Calculated properties

Task: estimate the r2SCAN result for RuPtRh$_{2}$Al$_{8}$ (C2/m, No. 12).
Answer: density of states N(E) averaged over approximately E$_{F}$ ± 0.4 eV 0.354 states/eV per atom

Q: What does LDA give for Al$_{4}$B$_{2}$N$_{3}$Sb$_{3}$ (P3m1, No. 156) (at the lattice parameters of Al$_{4}$B$_{2}$N$_{3}$As$_{3}$)?
A: The density of states N(E) averaged over approximately E$_{F}$ ± 0.4 eV is 0.261 states/eV per atom.

Task: estimate the r2SCAN result for CoNi$_{4}$Si$_{10}$ (I4/m, No. 87) (under biaxial strain of -2% in the (001) plane).
Answer: density of states N(E) averaged over approximately E$_{F}$ ± 0.4 eV 0.182 states/eV per atom and avg. in-plane stress (+ = tension) -4.973 GPa

Task: estimate the PBE result for HfWV2O8 (P2).
Answer: density of states N(E) averaged over approximately E$_{F}$ ± 0.4 eV 0.535 states/eV per atom, spin polarisation of the electronic states near the Fermi level 86.61 % and maximum site-projected spin moment 1.481 Bohr magnetons

Task: estimate the PBEsol result for AuCu$_{9}$Sn$_{2}$ (P3m1, No. 156) (remark: doubtful).
Answer: density of states N(E) averaged over approximately E$_{F}$ ± 0.4 eV 0.334 states/eV per atom

Task: estimate the PBEsol result for GeCo (Pm-3m, No. 221) (alternating spin-up and spin-down (001) planes).
Answer: density of states N(E) averaged over approximately E$_{F}$ ± 0.4 eV 0.850 states/eV per atom and maximum site-projected spin moment 0.583 Bohr magnetons

Task: estimate the WC result for NbTi$_{3}$O$_{8}$ (P2/m, No. 10) ((010)-plane biaxial strain: +1%, cell clamped out of plane) (remark: doubtful).
Answer: density of states N(E) averaged over approximately E$_{F}$ ± 0.4 eV 0.321 states/eV per atom

Task: estimate the r2SCAN result for Al$_{6}$N$_{5}$P (P3m1, No. 156) (under biaxial strain of -1% in the (0001) plane).
Answer: density of states N(E) averaged over approximately E$_{F}$ ± 0.4 eV 0.062 states/eV per atom, ΔE vs. the undeformed cell 2.591 meV/atom and avg. in-plane stress (+ = tension) -3.241 GPa

Task: estimate the PBEsol result for Hf$_{3}$Ta$_{3}$BC$_{5}$ (Cm, No. 8) (under biaxial strain of -0.8% in the (001) plane).
Answer: density of states N(E) averaged over approximately E$_{F}$ ± 0.4 eV 0.268 states/eV per atom, ΔE vs. the undeformed cell 2.805 meV/atom and avg. in-plane stress (+ = tension) -4.947 GPa

Q: What does LDA give for Nb3ReS4Se4 (P3m1, trigonal) (at 4 GPa)?
A: The density of states N(E) averaged over approximately E$_{F}$ ± 0.4 eV is 0.695 states/eV per atom, the spin polarisation of the electronic states near the Fermi level is 1.24 % and the maximum site-projected spin moment is 0.175 Bohr magnetons.

Q: What does rev-vdW-DF2 give for TaW$_{3}$S$_{7}$Se (P3m1, No. 156) (under biaxial strain of +1.5% in the (0001) plane)?
A: The density of states N(E) averaged over approximately E$_{F}$ ± 0.4 eV is 0.179 states/eV per atom, the ΔE vs. the undeformed cell is 7.317 meV/atom and the avg. in-plane stress (+ = tension) is 4.004 GPa.

Task: estimate the PW91 result for InGaSeTe (P4/mbm).
Answer: density of states N(E) averaged over approximately E$_{F}$ ± 0.4 eV 0.062 states/eV per atom

Q: What does PBEsol give for Mo6PbS8 (R-3) (+3% biaxial strain in the (0001) plane, other dimensions held) (remark: doubtful)?
A: The density of states N(E) averaged over approximately E$_{F}$ ± 0.4 eV is 0.501 states/eV per atom.

Q: What does AM05 give for Fe$_{7}$Si$_{4}$ (P-6m2, No. 187) (at the lattice parameters of Fe$_{7}$Ge$_{4}$)?
A: The density of states N(E) averaged over approximately E$_{F}$ ± 0.4 eV is 0.928 states/eV per atom, the spin polarisation of the electronic states near the Fermi level is -33.97 % and the maximum site-projected spin moment is 2.340 Bohr magnetons.

Task: estimate the PBE result for ScMg2 (I41/amd).
Answer: density of states N(E) averaged over approximately E$_{F}$ ± 0.4 eV 0.869 states/eV per atom

Task: estimate the PBE result for WCr3O8 (Cmmm) (+0.8% biaxial strain in the (001) plane).
Answer: density of states N(E) averaged over approximately E$_{F}$ ± 0.4 eV 0.246 states/eV per atom, spin polarisation of the electronic states near the Fermi level 81.36 % and maximum site-projected spin moment 2.705 Bohr magnetons

Task: estimate the r2SCAN+D3(BJ) result for Lu2Bi2AsCl (P3m1) (at 1 GPa).
Answer: density of states N(E) averaged over approximately E$_{F}$ ± 0.4 eV 0.595 states/eV per atom

Q: What does PBEsol give for Ta$_{2}$Nb$_{2}$VMoN$_{6}$ (P-6, No. 174) (ε_[0001] = +3%, uniaxial) (remark: doubtful)?
A: The density of states N(E) averaged over approximately E$_{F}$ ± 0.4 eV is 0.363 states/eV per atom.

Q: What does vdW-DF-cx give for B-phase VO$_{2}$ (ε_[100] = -1%, uniaxial)?
A: The density of states N(E) averaged over approximately E$_{F}$ ± 0.4 eV is 0.417 states/eV per atom, the spin polarisation of the electronic states near the Fermi level is 86.94 % and the maximum site-projected spin moment is 1.098 Bohr magnetons.

Task: estimate the revTPSS result for TiMo$_{3}$Te$_{8}$ (Imm2, No. 44).
Answer: density of states N(E) averaged over approximately E$_{F}$ ± 0.4 eV 0.427 states/eV per atom

Q: What does PBEsol give for Zr$_{2}$WMo$_{3}$N$_{6}$ (P3m1, No. 156) ((11-20)-plane biaxial strain: +2%, cell clamped out of plane)?
A: The density of states N(E) averaged over approximately E$_{F}$ ± 0.4 eV is 0.390 states/eV per atom, the ΔE vs. the undeformed cell is 20.40 meV/atom and the avg. in-plane stress (+ = tension) is 15.22 GPa.

Task: estimate the optB88-vdW result for RuCo$_{2}$PdSi$_{8}$ (Pmmm, No. 47) (under 16 GPa).
Answer: density of states N(E) averaged over approximately E$_{F}$ ± 0.4 eV 0.281 states/eV per atom

Q: What does PBEsol give for V$_{2}$CrTa$_{3}$C$_{6}$ (C2/m, No. 12)?
A: The density of states N(E) averaged over approximately E$_{F}$ ± 0.4 eV is 0.469 states/eV per atom, the spin polarisation of the electronic states near the Fermi level is 12.00 % and the maximum site-projected spin moment is 1.388 Bohr magnetons.

Task: estimate the r2SCAN result for Ti$_{3}$Rh$_{5}$ (Pbam, No. 55).
Answer: density of states N(E) averaged over approximately E$_{F}$ ± 0.4 eV 0.483 states/eV per atom

Q: What does PBE give for In$_{5}$Bi$_{3}$ (I4/mcm, No. 140) (under 4 GPa)?
A: The density of states N(E) averaged over approximately E$_{F}$ ± 0.4 eV is 0.488 states/eV per atom.

Q: What does WC give for Fe$_{3}$IrPt$_{3}$Ni$_{5}$ (Pmmm, No. 47)?
A: The density of states N(E) averaged over approximately E$_{F}$ ± 0.4 eV is 1.029 states/eV per atom, the spin polarisation of the electronic states near the Fermi level is -36.57 % and the maximum site-projected spin moment is 2.968 Bohr magnetons.

Task: estimate the PBEsol result for TiNbCo$_{4}$ (R-3m, No. 166) (+1.5% shear deformation between [1-100] and [0001]).
Answer: density of states N(E) averaged over approximately E$_{F}$ ± 0.4 eV 1.415 states/eV per atom, ΔE vs. the undeformed cell 0.962 meV/atom and τ 1.694 GPa

Task: estimate the PBE result for tetragonal Mn2Sb (P4/nmm) (+3% uniaxial strain along [001], other dimensions held).
Answer: density of states N(E) averaged over approximately E$_{F}$ ± 0.4 eV 0.836 states/eV per atom, maximum site-projected spin moment 3.255 Bohr magnetons and uniaxial stress (tension positive) 3.284 GPa
Experiment gives unstrained Mn2Sb (P4/nmm) an ordered moment of 3.87 μB (single crystal, for Mn, single-crystal neutron diffraction extrapolated to 0 K).

Task: estimate the r2SCAN result for magnetite (Fe3O4) (Fd-3m) (at 6 GPa).
Answer: density of states N(E) averaged over approximately E$_{F}$ ± 0.4 eV 0.399 states/eV per atom, spin polarisation of the electronic states near the Fermi level -84.71 % and maximum site-projected spin moment 3.744 Bohr magnetons
Measurements on Fe3O4 (Fd-3m) at ambient pressure find an ordered moment of 4 μB (powder, for Fe, 298 K, A (tetrahedral) site, room temperature uncertain).

Q: What does PBE+D3(BJ) give for Mo2ReS8W (P3m1, trigonal) (-1% biaxial strain in the (0001) plane)?
A: The density of states N(E) averaged over approximately E$_{F}$ ± 0.4 eV is 0.245 states/eV per atom, the maximum site-projected spin moment is 0.000 Bohr magnetons, the ΔE vs. the undeformed cell is 2.450 meV/atom and the avg. in-plane stress (+ = tension) is -2.113 GPa.

Task: estimate the PBEsol result for TaNbVN$_{3}$ (P3m1, No. 156) (under 6 GPa).
Answer: density of states N(E) averaged over approximately E$_{F}$ ± 0.4 eV 0.298 states/eV per atom

Task: estimate the revPBE result for HfWZr$_{2}$S$_{8}$ (C2/m, No. 12).
Answer: density of states N(E) averaged over approximately E$_{F}$ ± 0.4 eV 0.371 states/eV per atom